Calculated properties

ordered AlP0.25As0.75 (P3m1) by PET-OMat-S (machine-learned potential) (remark: without LO-TO splitting) → highest zone-center phonon frequency 423 cm-1
strontium dioxide (SrO2) (I4/mmm) by vdW-DF-cx → volume 14.0 Å³/atom; vs observed: volume 13.76 Å³/atom (diffraction)